With r2SCAN+D3(BJ), we obtain for Te substituting for Se (site 4 of 5) in Hf4S3Se5 (space group P3m1) (1 in 20) a calculated largest gap near E_F of 0.409 eV and a calculated energy gap between occupied and unoccupied states of 0.409 eV.

Calculations on Cu3NbS2Te2 (space group Cmm2) with r2SCAN+D3(BJ) yield a calculated largest gap near E_F of 1.151 eV and a calculated energy gap between occupied and unoccupied states of 1.151 eV.

Calculations on Ge6S3Se2Te (space group Cm, #8) with DFT-LDA yield a calculated largest gap near E_F of 0.263 eV and a calculated energy gap between occupied and unoccupied states of 0.263 eV.

In the lab, undoped MgSiO3 (enstatite, Pbca) shows a band gap of 8.8 eV (300 K, normal-incidence specular reflectance). Calculations on a Fe_Mg center in akimotoite (MgSiO3) (site fraction 1/8) with TASK yield a calculated largest gap near E_F of 3.131 eV and a calculated energy gap between occupied and unoccupied states of 0.000 eV.

Experiment gives Mg2GeO4 (spinel, Fd-3m) an optical gap of 5.1 eV (film, spectroscopic ellipsometry). Calculations on Mo substituting for Ge in Mg2GeO4 (space group I41/amd) (1 in 4) with HSE06 hybrid DFT yield a calculated largest gap near E_F of 2.868 eV, a calculated energy gap between occupied and unoccupied states of 2.102 eV, a net spin magnetic moment per cell of 2 μB and a largest atomic spin magnetic moment of 1.627 μB.

With HSE06 hybrid DFT, we obtain for MnBiAsO5 (space group P-1, #2) a calculated largest gap near E_F of 3.799 eV, a calculated energy gap between occupied and unoccupied states of 3.799 eV and a largest atomic spin magnetic moment of 4.403 μB.

Experimentally, Zn2SiO4 (willemite, R-3) has a band gap of 5.4 eV. Calculations on Zn2SiO4-V (space group Imma) with GW (G0W0@r2SCAN) yield a calculated largest gap near E_F of 4.667 eV and a calculated energy gap between occupied and unoccupied states of 4.667 eV.

Calculations on a neutral Se_S center (site 2 of 5) in a sheet of Hf2SnS5Se (27-site supercell) with HSEsol yield a calculated largest gap near E_F of 1.584 eV and a calculated energy gap between occupied and unoccupied states of 1.584 eV.

Experiment gives MgO2 (Pa-3) an optical gap of 4.41 eV (nanostructure, UV-Vis absorption). With r2SCAN meta-GGA, we obtain for Y substituting for Mg in MgO2 (space group Pa-3) (1 in 16) a calculated largest gap near E_F of 3.288 eV and a calculated energy gap between occupied and unoccupied states of 0.000 eV.

With r2SCAN+rVV10+SOC, we obtain for CuSi2P3 (space group Cc, #9) a calculated largest gap near E_F of 0.486 eV and a calculated energy gap between occupied and unoccupied states of 0.486 eV.

With HISS, we obtain for a neutral In_Hf center in MgIn2HfO6 (space group R3, #146) (40-site supercell) a calculated largest gap near E_F of 4.493 eV, a calculated energy gap between occupied and unoccupied states of 0.000 eV, a net spin magnetic moment per cell of 1 μB and a largest atomic spin magnetic moment of 0.211 μB.

Calculations on Ga2AlAs2Sb (space group P3m1, #156) with HSE06 hybrid DFT yield a calculated largest gap near E_F of 0.293 eV and a calculated energy gap between occupied and unoccupied states of 0.293 eV.

In experiments on undoped LaVO4 (monoclinic monazite, P21/c), the band gap is 3.4 eV (powder, 300 K, diffuse reflectance). With HSE06 hybrid DFT, we obtain for a Cl_O center in LaVO4 (space group I41/a, #88) (3.12% Cl doping) a calculated largest gap near E_F of 3.028 eV, a calculated energy gap between occupied and unoccupied states of 3.028 eV, a net spin magnetic moment per cell of 1 μB and a largest atomic spin magnetic moment of 0.769 μB.

Calculations on Mn substituting for Fe in K3NaFe2O8 (space group P-3m1) (1 in 4) with r2SCAN+rVV10 yield a calculated largest gap near E_F of 0.845 eV and a calculated energy gap between occupied and unoccupied states of 0.000 eV.

With HSE06 hybrid DFT, we obtain for TlIn4I5 (space group Immm, #71) a calculated largest gap near E_F of 1.855 eV and a calculated energy gap between occupied and unoccupied states of 1.855 eV.

With BLYP, we obtain for an Ag_Si center in β-Y2Si2O7 (space group C2/m, #12) (site fraction 1/6) a calculated largest gap near E_F of 3.603 eV and a calculated energy gap between occupied and unoccupied states of 0.375 eV.

Calculations on K2YSbTe4 (space group P2/m, #10) with HSE06 hybrid DFT yield a calculated largest gap near E_F of 1.706 eV and a calculated energy gap between occupied and unoccupied states of 1.706 eV.

With HSE06 hybrid DFT, we obtain for an I_S center (next to 2 Pd and 1 S) in PtPdS4 (space group P21/c, #14) (3.12% I doping) a calculated largest gap near E_F of 1.119 eV, a calculated energy gap between occupied and unoccupied states of 1.119 eV, a net spin magnetic moment per cell of 1 μB and a largest atomic spin magnetic moment of 0.453 μB.

With r2SCAN meta-GGA, we obtain for Ge substituting for B in AlBNP (space group P3m1) (1 in 9) a calculated largest gap near E_F of 1.518 eV and a calculated energy gap between occupied and unoccupied states of 0.000 eV.

With HSEsol, we obtain for ordered K0.8Na0.2At (space group R-3m, #166) a calculated largest gap near E_F of 3.597 eV and a calculated energy gap between occupied and unoccupied states of 3.597 eV.

Calculations on a Cl_I center in a sheet of ZrS2I2 (site fraction 1/12) with r2SCAN meta-GGA yield a calculated largest gap near E_F of 1.782 eV and a calculated energy gap between occupied and unoccupied states of 1.782 eV.

Calculations on P substituting for Se (site 3 of 3) in Cd4Se3Te (space group Pm) (1 in 12) with r2SCAN meta-GGA yield a calculated largest gap near E_F of 0.860 eV and a calculated energy gap between occupied and unoccupied states of 0.000 eV.

Calculations on a neutral Vac_B center in beta-YbBO3 (40-site supercell) with DFT (PBEsol) (remark: 4f levels left out; 4f moments left out) yield a calculated largest gap near E_F of 4.388 eV and a calculated energy gap between occupied and unoccupied states of 0.000 eV.

Experimentally, CaSnO3 (Pnma) has a band gap of 4.6 eV (powder, diffuse reflectance). Calculations on CaSnO3 (space group Pnma) with PBE0-1/3 yield a calculated largest gap near E_F of 5.769 eV and a calculated energy gap between occupied and unoccupied states of 5.769 eV.

With r2SCAN meta-GGA, we obtain for KYIn2Br6 (space group R3, #146) a calculated largest gap near E_F of 3.708 eV and a calculated energy gap between occupied and unoccupied states of 3.708 eV.

With PBE0, we obtain for a neutral O vacancy (next to 1 Mg, 2 Sn and 1 Zn) in Mg2SnZnO4 (space group Pm) (32-atom cell) a calculated largest gap near E_F of 1.905 eV and a calculated energy gap between occupied and unoccupied states of 1.905 eV.

With r2SCAN meta-GGA, we obtain for a neutral Vac_Zn center (next to 1 S) in HgZn4STe4 (space group Cm, #8) (30-site supercell) a calculated largest gap near E_F of 1.110 eV and a calculated energy gap between occupied and unoccupied states of 0.000 eV.

With r2SCAN meta-GGA, we obtain for an Au_Mg center in Mg2CdS2Se (space group Cmc21, #36) (site fraction 1/12) a calculated largest gap near E_F of 1.891 eV and a calculated energy gap between occupied and unoccupied states of 0.325 eV.

With HSE06 hybrid DFT, we obtain for a Hg_Cd center in Rb2MgCdF6 (space group Fm-3m, #225) (site fraction 1/4) a calculated largest gap near E_F of 5.951 eV and a calculated energy gap between occupied and unoccupied states of 5.951 eV.

Calculations on ThOHCl (space group R-3m) with DFT-LDA yield a calculated largest gap near E_F of 3.562 eV and a calculated energy gap between occupied and unoccupied states of 3.562 eV.

Experiment gives undoped KTaO3 (perovskite, Pm-3m) a band gap of 3.5 eV (approximate). With r2SCAN meta-GGA, we obtain for a Pt_Ta center in KTaO3 (space group Pm-3m, #221) (site fraction 1/7) a calculated largest gap near E_F of 2.638 eV and a calculated energy gap between occupied and unoccupied states of 0.000 eV.

Calculations on ordered Cd0.5Zn0.5I2 (space group P-4m2, #115) with HSE06+D3(BJ) yield a calculated largest gap near E_F of 3.271 eV and a calculated energy gap between occupied and unoccupied states of 3.271 eV.